Computed values

Within PET-OMAD-S+D3(BJ) (machine-learned potential), In4Se3S (space group No. 156) is found to have a volume of 27 A^3/atom. Within r2SCAN meta-GGA, TaPbSe2 (space group No. 187) (uniaxial strain ε = -1% along [11-20]) is found to have a volume of 24 A^3/atom. In the lab, unstrained TaPbSe2 (P-6m2) shows a volume of 23.96 Å³/atom (diffraction). Within DFT (PBE), Co3Ir (space group Pmm2) (+3% biaxial strain in the (001) plane) is found to have a volume of 12 A^3/atom. Within SevenNet-l3i5 (machine-learned potential), WSe3 (space group No. 191) is found to have a volume of 31 A^3/atom. Within PET-OMat-S (machine-learned potential), WC-type TaN (6 GPa) is found to have a volume of 11 A^3/atom. When TaN (P-6m2) at ambient pressure is measured, the volume is 10.78 Å³/atom (diffraction). Within PET-MAD-S 1.6 (machine-learned potential), Zr2Si (space group No. 140) ((001) biaxial strain, ε = +1.5%) is found to have a volume of 20 A^3/atom. In experiments on unstrained Zr2Si (I4/mcm), the volume is 19.39 Å³/atom (diffraction). Within DFT (PBE), HfMnP (space group Pnma) is found to have a volume of 14 A^3/atom. Within PBE+D3, InGaS2 (space group P-6m2) (-3% uniaxial strain along [0001]) is found to have a volume of 24 A^3/atom.